{"compound": "Mo₆PbS₈ Chevrel phase", "system": "ε_biax = +3% in the (0001) plane", "method": "SevenNet-0 (machine-learned potential)", "volume per atom [Å³ per atom]": 20.1, "measured": "unstrained Mo6PbS8 (R-3): volume = 18.63 Å³/atom (diffraction)"}
{"compound": "SnGe2SiO8", "space_group": "C2/m", "method": "LDA", "directionally averaged hole effective mass (harmonic mean) [mₑ]": 1.361, "isotropic shear modulus μ (Hill approximation) [GPa]": 140.3, "VRH-averaged elastic modulus E [GPa]": 354.3}